Co3Pd5 (space group P4/mmm), -3% biaxial strain in the (001) plane by HSE06 => magnetization M 0.98 μB/atom
Mo2VSe2Te4 (space group P3m1, No. 156), +2% biaxial strain in the (0001) plane, other dimensions held by r2SCAN+rVV10 => magnetization M 0.12 μB/atom
CeSeF (space group P63/mmc, No. 194) by LDA => magnetization M 0.33 μB/atom
WCo4Al3 (space group I4/mmm) by HSE06 => magnetization M 0.39 μB/atom
Au2CoGeS4 (space group Pmn21, No. 31), spins ferromagnetic by PBEsol => magnetization M 0.21 μB/atom
TiMoCo (space group P3m1) by r2SCAN => magnetization M 0.50 μB/atom
YCo3 (space group R-3m, No. 166) by PBEsol => magnetization M 0.85 μB/atom; vs experimental value: net moment = 0.45 μB/atom (by vibrating-sample magnetometry, on a powder)
MgInVCl6 (space group P312, No. 149) by PBEsol => magnetization M 0.22 μB/atom
CoPd4NiSn2 (space group Amm2) by OFR2 => magnetization M 0.19 μB/atom
Li2MnSiSe4 (space group I-42m, No. 121), +1.5% biaxial strain in the (001) plane by r2SCANh => magnetization M 0.62 μB/atom
CoV (space group Pm-3m), -0.5% uniaxial strain along [110] by PBEsol => magnetization M 0.91 μB/atom
bcc Fe (space group Im-3m, No. 229), -0.8% uniaxial strain along [111] by MVS => magnetization M 2.62 μB/atom; vs experimental value: unstrained Fe (bcc, Im-3m): saturation moment per atom = 2.2 μB
FePd3Cu (space group Cmcm) by HSE06 => magnetization M 0.88 μB/atom
Ti3NbZn8 (space group P3m1, No. 156) by r2SCAN => magnetization M 0.37 μB/atom
CuAlF6 (space group P-3, No. 147), -2.4% biaxial strain in the (0001) plane, other dimensions held by HSE06 (remark: doubtful) => magnetization M 0.08 μB/atom
Fe5CoRh2 (space group I4/mmm, No. 139), -2.25% biaxial strain in the (001) plane, other dimensions held by PBEsol => magnetization M 2.17 μB/atom
CsCl-type MnRh by PBEsol => magnetization M 2.02 μB/atom
NiSnCl6 (space group R-3, No. 148) by PBEsol+SOC => magnetization M 0.25 μB/atom
Co4NiCu5 (space group P3m1, No. 156) by r2SCAN => magnetization M 0.80 μB/atom
MnFe5GeGa (space group Amm2, No. 38), +0.5% uniaxial strain along [010] by r2SCAN => magnetization M 1.78 μB/atom
Co5Cu2 (space group C2/m, No. 12) by PBEsol => magnetization M 1.14 μB/atom
NbV2Sn6 (space group C222, No. 21) by r2SCAN => magnetization M 0.33 μB/atom
AlMnPd6 (space group P4/mmm, No. 123) by OFR2 => magnetization M 0.53 μB/atom
VS2 (space group Fmm2) by r2SCAN+D3(BJ) => magnetization M 0.33 μB/atom
VPt3Se6Te2 (space group P3m1), +2% uniaxial strain along [11-20] by rev-vdW-DF2 => magnetization M 0.13 μB/atom
Mn5SeTe4 (space group I-4m2, No. 119), spins alternating (100) planes by PBEsol => magnetization M 0.00 μB/atom
CoRhAl (space group P3m1, No. 156) by r2SCAN => magnetization M 0.78 μB/atom
Fe3IrN (space group Pm-3m, No. 221) by PBEsol+SOC => magnetization M 1.42 μB/atom
FeSi-type CrGe, +1.5% uniaxial strain along [111], other dimensions held by rev-vdW-DF2 => magnetization M 0.38 μB/atom
CaMgCo2Si2 (space group P-3m1) by r2SCAN => magnetization M 0.18 μB/atom
Co4NiVS8 (space group R3m, No. 160), +3% biaxial strain in the (0001) plane, other dimensions held by r2SCAN => magnetization M 0.21 μB/atom
Cr2Cu2SbS6 (space group C2/m, No. 12), spins parallel by WC => magnetization M 0.45 μB/atom